crystal	space group	system	measured	functional	average volume per atom [Å^3/atom]
ScPS2Se2	C2	-	-	WC	24
L10-ordered IrMn	-	+1.5% uniaxial strain parallel to [001]	unstrained IrMn (P4/mmm): volume 13.53 Å³/atom (diffraction)	r2SCAN	14